At the GGA-PBEsol level, tetragonal CsPb2Br5 [I4/mcm] shows a unit cell dimension c of 15.254 Å. Experimentally, it has a = 8.48, c = 15.25 Å (body-centered tetragonal, 300 K).